α-titanium nitride iodide, Cl substituting for I (Cl_I), 1 in every 8 substituted
functional: MACE-MPA-0+D3(BJ) (machine-learned potential)
ΔE_sub: -0.89 eV

(110) B1 lithium hydride surface, d_slab = 9.8 Å
functional: rSCAN
electron affinity (EA): 1.09 eV

(11-20) PtSeTe surface [P3m1, no. 156], d_slab = 7.9 Å
functional: DFT-PBE
⟨d_NN⟩: 2.539 Å
distance between the top and bottom atomic planes of the slab: 6.224 Å
minimum atomic pair distance r_min: 2.448 Å

Sr3Sc2Cu2O5S2 [I4/mmm], Se substituting for S, 1 in 4
functional: DFT-PBE
remark: doubtful: it includes the strain energy of another functional's geometry
ΔE_sub: 0.07 eV

B3 aluminum antimonide
functional: DFT-r2SCAN
cell volume per atom: 29.6 Å³/atom
measured: volume = 28.86 Å³/atom (diffraction)

(0001) Mo3InSe3 surface [P6_3/m, no. 176], d_slab = 6.7 Å
functional: DFT-PBEsol
WF: 4.34 eV

GeSiCSn [P6_3mc, no. 186], Ga substituting for Ge (Ga_Ge), 1 in every 8 substituted
functional: vdW-DF-cx
remark: doubtful: it includes the strain energy of another functional's geometry
ΔE_sub: 0.24 eV

SnGeO4 [P21/c], (010) surface, 9.3 Å film
functional: DFT-PBE
specific surface energy: 0.90 J m-2

W3MoS8 [Pmm2], neutral S vacancy (site 1 of 4), 24-atom cell, from the pure elements
functional: rev-vdW-DF2
remark: doubtful: it includes the strain energy of another functional's geometry
ΔE_f: 3.33 eV

ordered TaS0.5Se1.5 [Pm, no. 6]
functional: SCAN
mean density of states in a window of roughly ±0.2 eV centred on E_F: 0.635 states/eV per atom

NiFe [C2/m]
functional: DFT (LDA)
mean density of states in a window of roughly ±0.2 eV centred on E_F: 0.901 states/eV per atom
⟨v_F⟩: 2.791 10⁵ m/s
spin polarisation near the Fermi level: -64.33 %
maximum spin magnetic moment on a single atom: 2.652 μ_B
measured: Fe0.5Ni0.5 (alloy, Fm-3m): ordered moment = 2.6 μB (for Fe, neutron diffraction and magnetometry)

Mo3S4Te2, neutral Mo-site vacancy (V_Mo) (next to 3 S and 3 Te) in a sheet, 27-atom simulation cell
functional: DFT-PBEsol
thickness t measured between outermost atomic centres: 3.654 Å
mean outward relaxation of the nearest neighbours around the defect: -0.043 Å
maximum host-atom displacement: 0.367 Å